DFT results

Within HSE, lutetium monosilicide (Cmcm) is found to have a cell parameter a of 4.169 Å, a lattice parameter b of 10.243 Å and a c lattice constant of 3.767 Å. Experiment gives it a = 4.15, c = 3.75 Å (on the paper's own axes). Na2B8O13 (P21/c) was studied in r2SCANh, where its atomic volume equals 10.4 Å³/atom. In the lab, Na2B8O13 (P21/c) shows a volume of 10.70 Å³/atom (diffraction).